Crystal  Space group  System  experiment  Functional  Result
GaAl  R$\bar{3}$m, rhombohedral  In on the Al site (InAl), 1 in 16  -  DFT-PBE  lattice parameter a 2.933 Å; lattice parameter c 14.36 Å; average distance from the dopant site to its 12 nearest neighbors 3.006 Å; ΔV$_{atom}$/V$_{atom}$ 2.024 %
α-cristobalite SiO2  P41212  Ge substituting for Si, 1 in 8  -  DFT-PBE  lattice parameter a 5.090 Å; lattice parameter c 7.103 Å; average distance from the dopant site to its 4 nearest neighbors 1.749 Å; ΔV$_{atom}$/V$_{atom}$ -0.245 %
SnSi$_{3}$  P3m1, trigonal  P on the Sn site (PSn), 1 in 9  -  DFT-PBE  lattice parameter a 4.030 Å; lattice parameter c 6.654 Å; average distance from the dopant site to its 4 nearest neighbors 2.356 Å; ΔV$_{atom}$/V$_{atom}$ -2.247 %
Y$_{3}$Au$_{3}$Sb$_{4}$  I$\bar{4}$3d, cubic  -  a = 9.821 Å (Au3Y3Sb4 type)  DFT (r2SCAN)  lattice parameter a 9.906 Å
RbCdScN$_{2}$  P$\bar{4}$m2, tetragonal  Ti on the Sc site (TiSc), 25% Ti  -  DFT-PBE  lattice parameter a 4.024 Å; lattice parameter c 6.792 Å; average distance from the dopant site to its 4 nearest neighbors 2.050 Å; ΔV$_{atom}$/V$_{atom}$ 0.733 %
Cd3Zn2S3Se2  Cm  Sb substituting for S (next to 1 Cd and 3 Zn), 1 in 9  -  DFT-PBEsol  lattice parameter a 13.54 Å; length of lattice vector b 4.102 Å; lattice parameter c 10.02 Å; average distance from the dopant site to its 4 nearest neighbors 2.621 Å; ΔV$_{atom}$/V$_{atom}$ 2.422 %
orthorhombic copper diselenide  -  -  a = 5.103, b = 6.292, c = 3.812 Å (diffraction, on the paper's own axes)  DFT-PBEsol  lattice parameter a 4.985 Å; length of lattice vector b 6.100 Å; lattice parameter c 3.721 Å
HZO  P$\bar{4}$m2, tetragonal  Y on the Hf site (YHf), 25% Y  -  DFT (r2SCAN)  lattice parameter a 3.635 Å; lattice parameter c 5.203 Å; average distance from the dopant site to its 4 nearest neighbors 2.292 Å; ΔV$_{atom}$/V$_{atom}$ 2.342 %
Al$_{2}$CS  R3m, rhombohedral  -  -  DFT-PBE  lattice parameter a 3.455 Å; lattice parameter c 18.23 Å
Sc2O3  R-3c  -  Sc2O3 (Ia-3): density = 3.88 g/cm³  DFT (r2SCAN)  lattice parameter a 5.348 Å; lattice parameter c 14.27 Å; crystallographic density D$_{x}$ 3.887 g/cm3; average nearest-neighbor distance 2.072 Å; min. internuclear distance 2.072 Å
Be$_{3}$PAs  Pmm2, orthorhombic  -  -  DFT-PBE  lattice parameter a 3.608 Å; length of lattice vector b 3.651 Å; lattice parameter c 5.290 Å; crystallographic density D$_{x}$ 3.168 g/cm3; average nearest-neighbor distance 2.225 Å; mean interatomic distance between arsenic and its 6 nearest neighbouring atoms 2.280 Å
InFe3O6  R3  Mn substituting for Fe (site 3 of 3), 1 in 12  -  DFT-PBEsol  lattice parameter a 5.110 Å; lattice parameter c 13.82 Å; average distance from the dopant site to its 6 nearest neighbors 1.921 Å; ΔV$_{atom}$/V$_{atom}$ -0.244 %